r2SCAN gives MoTaO$_4$ (space group I4$_1$md) a magnetization M of 0.0 μB/atom. In the lab, NaBH4 (phase not stated) shows a density of 1.07 g/cm³ (298 K, cubic crystals). PBE gives NaBH4 (space group Ama2) a mass per unit volume of 0.97 g/cm3, a decomposition energy ΔE$_d$ (compound minus competing phases) of 15 meV atom⁻¹ and an E$_{coh}$ of 3.05 eV atom⁻¹. In the lab, CdYCsSe3 (Cmcm) shows an optical gap of 2.54 eV (for light along the 11.1 Å axis, at an unstated temperature, by optical absorption, on a single crystal) and a density of 5.114 g/cm³ (orthorhombic, 153 K, calculated from X-ray cell). HSEsol gives CdYCsSe$_3$ (space group Cmcm) a calculated direct gap E$_g$^dir of 3.07 eV, a mass per unit volume of 5.13 g/cm3 and a decomposition energy ΔE$_d$ (compound minus competing phases) of -5 meV atom⁻¹. r2SCAN predicts that zirconium monotelluride (space group P6$_3$/mmc) has a shear elastic modulus of 56 GPa and a Young's modulus of elasticity of 141 GPa. r2SCAN+rVV10 gives Fe$_2$O$_3$H$_3$Br (space group Pm) a magnetization M of 0.0 μB/atom. r2SCAN+U gives Cs3Co2Fe2O8 (space group P1) a ΔE$_f$ of -1.5 eV atom⁻¹. r2SCAN predicts that BiCaF$_7$ (space group Cmcm) has a mass per unit volume of 3.85 g/cm3, a decomposition energy ΔE$_d$ (compound minus competing phases) of 23 meV atom⁻¹ and an E$_{coh}$ of 3.91 eV atom⁻¹. DD-r2SCANH with spin-orbit coupling predicts that caesium fluorochromate (space group Cc) has a calculated bandgap energy of 6.8 eV.